Q: What does HSEsol give for LaCoAuGa2 (space group P4/nmm)?
A: The density of states within about 0.2 eV of the Fermi energy is 0.554 states/eV per atom.

Q: What does r²SCAN+rVV10 give for C8H18N4O6 (space group P21/c) (at 0.5 GPa)?
A: The CBM effective mass is 4.40 m_0.

Q: What does HSE06 give for Pd6AuCu2Sn3 (space group #47)?
A: The density of states within about 0.4 eV of the Fermi energy is 0.353 states/eV per atom.

Task: estimate the OFR2 result for CrAu5As (space group #123) (remark: not the ground state).
Answer: V/N 18.1 Å³ per atom

Task: estimate the PBEsol result for FeCo4Pt6Ni (space group #25).
Answer: unit-cell edge length a 2.663 angstrom, cell parameter along the b axis 5.344 angstrom, lattice parameter c 10.98 angstrom, density ρ 16.16 g/cm3 and nearest-neighbor distance averaged over all atoms 2.619 angstrom

Q: What does PBEsol give for Hf4NbGa3 (space group #139)?
A: The V/N is 18.0 Å³ per atom.

Q: What does r²SCAN give for LuTeSe2O (space group #129)?
A: The density ρ is 7.257 g/cm3, the nearest-neighbor distance averaged over all atoms is 2.494 angstrom, the unit-cell edge length a is 3.993 angstrom, the lattice parameter c is 13.68 angstrom and the Lu-site bond length averaged over the 4 nearest neighbours is 2.254 angstrom.

Task: estimate the GAM result for GeF4 (space group #15) (+1% (010) biaxial strain).
Answer: CBM effective mass 0.75 m_0

Task: estimate the HSE06 result for Heusler MnCo2Sn (+1.5% (111) biaxial strain).
Answer: magnetic moment per atom 1.57 μ_B/atom
In experiments on unstrained MnCo2Sn (Fm-3m), the saturation moment per atom is 1.27 μB.

Task: estimate the GFN1-xTB (tight binding) result for TiO2(B) (space group C2/m) (-0.5% uniaxial strain along [100]).
Answer: V/N 10.5 Å³ per atom
Experimentally, unstrained TiO2 (P42/mnm) has a volume of 10.41 Å³/atom (diffraction).

Task: estimate the HSE12 result for AuAg4 (space group Immm).
Answer: density of states within about 0.2 eV of the Fermi energy 0.202 states/eV per atom

Task: estimate the r²SCAN+D3(BJ) result for W2VS3Se3 (space group Cm) (+3% biaxial strain in the (100) plane, other dimensions held).
Answer: density of states within about 0.2 eV of the Fermi energy 0.342 states/eV per atom, strain energy 14.93 meV per atom and average in-plane stress (σxx + σyy)/2 (tensile > 0) 4.053 GPa